First-principles data

PBEsol gives phenacite-type trigermanium tetranitride (uniaxial strain ∥ [0001]: +3%) (remark: doubtful) a calculated energy gap of 1.7 eV.

PET-OMAD-S (machine-learned potential) gives 2H-copper(I) gallium oxide (P63/mmc, #194) (+1% equibiaxial strain in (11-20)) a volume of 11 Å3/atom. As measured, unstrained CuGaO2 (R-3m) has a volume of 11.32 Å³/atom (diffraction).